{"compound": "AuZnBi", "space_group": "R-3m", "method": "r2SCAN+rVV10", "theoretical band-gap energy (incl. SOC) [eV]": 0.00}
{"compound": "Sn₄ZnPt₃Ba₂", "space_group": "P4̄m2, no. 115", "method": "r²SCAN", "distance between the nearest platinum and tin atoms [angstrom]": 2.71, "distance between the nearest zinc and tin atoms [angstrom]": 2.75, "distance between the nearest barium and platinum atoms [angstrom]": 3.56}
{"compound": "14H-SiC", "space_group": "P3m1, no. 156", "method": "r²SCAN", "average Bader charge of Si [e]": 2.88, "average Bader charge of C [e]": -2.88}
{"compound": "Co₂ZrSc₃", "space_group": "Pmc2₁, no. 26", "method": "r²SCAN", "unscreened Drude plasma frequency ħω_p [eV]": 2.28, "minimum Drude plasma frequency over polarization directions [eV]": 1.81, "position of the lowest plasmon resonance [eV]": 13.81, "solar absorptance α_s (opaque) [%]": 44, "luminous transmittance T_lum for a 10 nm thin film [%]": 22, "bandwidth of hyperbolic dispersion [eV]": 0.00}
{"compound": "Ga₃IrCa₂", "space_group": "R3̄m, no. 166", "method": "r²SCAN", "average QTAIM atomic volume of Ca [Å3]": 13.3, "average QTAIM atomic volume of Ir [Å3]": 26.4, "average QTAIM atomic volume of Ga [Å3]": 19.8}
{"compound": "AlAuNb₄", "space_group": "Cmmm, no. 65", "method": "r²SCAN", "distance between the nearest gold and aluminum atoms [angstrom]": 2.78, "nearest-neighbour Nb–Nb distance [angstrom]": 2.78}
{"compound": "CoLi₂Cl₄", "space_group": "P2/m, no. 10", "method": "HSE06", "highest Co on-site moment magnitude within atom-centered spheres [Bohr magnetons]": 2.69, "observed": "CoLi2Cl4 (Cmmm): ordered moment 2.19 μB (for Co, in a crystal that orders only below 7 K, at 3.5 K, by neutron diffraction, on a powder)"}
{"compound": "CaPd3Sn2", "space_group": "P6/mmm", "method": "r²SCAN", "formation energy from the elements [eV/atom]": -0.65}
{"compound": "NiPd2Pt", "space_group": "C2/m", "method": "r²SCAN", "spectral reflectance R(λ) at 450 nm [%]": 64, "spectral reflectance R(λ) at 550 nm [%]": 69, "spectral reflectance R(λ) at 633 nm [%]": 71, "spectral reflectance R(λ) at 650 nm [%]": 72}
{"compound": "C14H14N2O2S2", "space_group": "P-1", "method": "r2SCAN+rVV10", "hole mass 4° off [11̄0] [m_0]": 2.6, "hole mass 15° off [110] [m_0]": 44}
{"compound": "PdMnAs", "space_group": "Pm, no. 6", "method": "r²SCAN", "atomic volume [Å³/atom]": 15.8}
{"compound": "Y₂PbO₅", "space_group": "Pbam, no. 55", "method": "r²SCAN", "electron effective mass [m_0]": 0.34}
{"compound": "C14 Laves phase Mn₂Th", "method": "r²SCAN", "DOS(E_F) (with SOC) [per eV per atom]": 0.90}
{"compound": "AlCdCuS₃", "space_group": "Cm, no. 8", "method": "r2SCAN shifted to the HSE06 gap", "refractive index n_b at 589 nm": 2.51, "refractive index along the a axis at 589 nm": 2.53, "refractive index n for 589 nm light polarised normal to (001)": 2.57}
{"compound": "CuIr₃Rh₂", "space_group": "C2/c, no. 15", "method": "r²SCAN", "Rh 4d PDOS at E_F (states/eV/Rh atom)": 1.38, "Ir 5d PDOS at E_F (states/eV/Ir atom)": 1.11, "Cu 3d PDOS at E_F (states/eV/Cu atom)": 0.46}
{"compound": "GdSr₃Sb₃", "space_group": "Cc, no. 9", "method": "HSE06", "theoretical bandgap [eV]": 1.06}
{"compound": "K2TcBr2F4", "space_group": "C2/m", "method": "r²SCAN", "distance between the nearest technetium and fluorine atoms [angstrom]": 1.94, "distance between the nearest technetium and bromine atoms [angstrom]": 2.53, "distance between the nearest potassium and fluorine atoms [angstrom]": 2.72}
{"compound": "Mn₂Cu₂O₇", "space_group": "Fdd2, no. 43", "method": "r2SCAN+U", "formation energy from the elements [eV/atom]": -1.09}
{"compound": "La2Ru2Ga", "space_group": "C2/c", "system": "99Ru Mössbauer spectrum", "method": "r²SCAN", "δ(Ru) relative to metallic Ru [mm/s]": -0.11, "Ru Mössbauer quadrupole coupling constant e²qQ [mm/s]": -0.93, "electric field gradient V_zz at Ru [×10²¹ V/m²]": -12.0, "EFG asymmetry parameter η at the Ru site": 0.76}
{"compound": "CuAsTe", "space_group": "C2/m, no. 12", "method": "r²SCAN", "theoretical bandgap [eV]": 0.00}
{"compound": "Zr₂C", "space_group": "R3̄m, no. 166", "method": "r²SCAN", "stiffness matrix element C11 [GPa]": 278, "stiffness matrix element C12 [GPa]": 65.3, "stiffness matrix element C13 [GPa]": 55.3, "stiffness matrix element C33 [GPa]": 208, "stiffness matrix element C44 [GPa]": 38.3, "stiffness matrix element C14 [GPa]": -21.7}
{"compound": "PaMnNaN₃", "space_group": "C2/m, no. 12", "method": "r²SCAN", "electron effective mass [m_0]": 2.00}
{"compound": "C₆H₃N₃O₉", "space_group": "P2₁, no. 4", "method": "r2SCAN+rVV10", "number of electrons in occupied 2p states per C atom": 2.2, "barycentre of the filled part of the C 2p band referenced to the valence band edge E_v [eV]": -5.41, "number of electrons in occupied 1s states per H atom": 0.3, "barycentre of the filled part of the H 1s band referenced to the valence band edge E_v [eV]": -8.44, "number of electrons in occupied 2p states per O atom": 4.4, "barycentre of the filled part of the O 2p band referenced to the valence band edge E_v [eV]": -3.97}
{"compound": "ZnCuSc", "space_group": "P6̄2m, no. 189", "method": "r²SCAN", "ω_p [eV]": 4.83, "RMS Fermi velocity [×10⁵ m/s]": 4.80, "ρλ [×10⁻¹⁶ Ω m²]": 11.0, "minimum unscreened plasma frequency [eV]": 4.25, "ω_p,max [eV]": 5.83, "ρλ along the most favorable axis [×10⁻¹⁶ Ω m²]": 6.86}